{"formula": "strontium orthoplumbate", "sg": "I4/mmm", "case": "at 4 GPa", "experiment": "Sr2PbO4 (Pbam) at ambient pressure: volume = 15.47 Å³/atom (diffraction)", "xc": "GGA-PBE", "remark": "doubtful", "volume per atom [Å³ per atom]": 16.1}